DFT results

At the PBEsol level, Cd2S6SeTeZn6 (Pm, #6) shows a m_e* of 0.13 m₀. According to rVV10, a two-dimensional crystal of GaIn5Se6 (+2.4% equibiaxial in-plane strain) has an electron affinity of 4.98 eV. At the RPBE level, Cs2PbS3 (Cmcm, #63) (remark: doubtful: it includes the strain energy of another functional's geometry) shows a formation enthalpy of -0.62 eV per atom. At the LDA level, B2 lithium fluoride shows a volume per atom of 7.7 Å³ per atom. As measured, LiF (Fm-3m) has a volume of 8.17 Å³/atom (diffraction). At the LDA level, TiNbCo4 (F-43m) shows a density of states within about 0.2 eV of the Fermi energy of 1.452 states/eV per atom. At the GFN1-xTB (tight binding) level, hcp copper shows a ΔE vs. FCC of 1.04 meV/atom. According to PBEsol, ScCu2InO4 (C2/m) (remark: doubtful) has a m_h* (harmonic average over directions) of 3.298 m₀. According to PBE, As2Pd2Sr (I4/mmm, #139) (pressure: 4 GPa) has a volume per atom of 19.6 Å³ per atom. At the PBE level, GaInN2 (Cm, #8) shows a mean bond length between the In site and its 4 nearest neighbours of 2.165 Å. At the HSE06@PBE level, LaO6Pb2Ta (C2/m, #12) shows a calculated energy band gap of 2.97 eV. According to PET-OMat-S (machine-learned potential), AuIn3 (P6_3/mmc, #194) has a volume per atom of 25.7 Å³ per atom. According to LDA (VWN), GaInSSe (R3m, #160) has a m_h* (harmonic average over directions) of 0.200 m₀. At the r²SCAN level, Al2CaHfO6 (P4/mmm, #123) shows a m_e* of 0.60 m₀. According to rev-vdW-DF2, B3InN4 (P-6m2, #187) has a crystal density of 3.480 g cm⁻³, a mean nearest-neighbor separation of 1.702 Å, a unit-cell edge length a of 2.948 Å, a unit-cell parameter c of 12.89 Å and a mean bond length between the In site and its 3 nearest neighbours of 1.702 Å. At the PBEsol level, ZnGaAl (P4mm) (remark: without LO-TO splitting) shows a highest-frequency Γ mode without LO–TO splitting of 256 cm^-1. According to MACE-MPA-0 (machine-learned potential), Pb2NbTiO6 (P4/mmm) has a volume per atom of 13.3 Å³ per atom.